DFT results

[r2SCAN+rVV10] hexagonal strontium nickelate (P6_3/mmc), +3% [1-100] uniaxial strain, lateral dimensions fixed (remark: doubtful): effective mass of electrons = 1.44 m0
[rev-vdW-DF2] Ge3Sb2Se3Te3 (R3m): DOS within ~0.4 eV of EF = 0.222 states/eV per atom
[hybrid DFT (HSE06)] CoMnGe (P6_3/mmc), ε_[11-20] = -1.5%, uniaxial: calculated bandgap = 0.00 eV
[r2SCAN+rVV10] platinum(IV) selenide (PtSe2) (P6_3/mmc): DOS within ~0.2 eV of EF = 0.541 states/eV per atom, energy difference ΔE with respect to the P21/c phase = 334.1 meV per atom
[HSE06+D3(BJ)] ordered ZrS1.5Se0.5 (Fmm2) (remark: without LO-TO splitting): highest-frequency Γ mode without LO–TO splitting = 406 cm-1
[hybrid DFT (HSE06)] potassium tetratitanate (K2Ti4O9) (C2/m), ε_[010] = -2.4%, uniaxial (remark: doubtful: the k-points may have missed a band edge, or a crossing of bands): effective mass of electrons = 2.18 m0
[DFT (PBEsol)] MgGeZnSe3 (P3m1): formation energy = -0.62 eV atom⁻¹
[HSEsol] PbSrCrSnO6 (F-43m): maximum site-projected spin moment = 2.328 μB
[DFT (PBEsol)] anatase titanium(IV) oxide: V/N = 11.3 Å³ per atom; vs measured: volume 11.36 Å³/atom (diffraction)
[DFT (r2SCAN)] Zn6STeSe4 (C2/m): average of the 6 shortest interatomic distances from the Zn site = 2.684 angstrom
[DFT (PBEsol)] AlScBr6 (Fm-3m): VRH Poisson's ratio = 0.259, longitudinal wave velocity of the polycrystalline aggregate = 4.451 km/s, transverse wave speed cT in a polycrystalline solid = 2.537 km/s, elastic Debye temperature θD = 261.1 K
[rVV10] Ni3Co3Fe (P6_3/m), (0001) plane strained biaxially by -2.4%: magnetization M = 1.31 μB/atom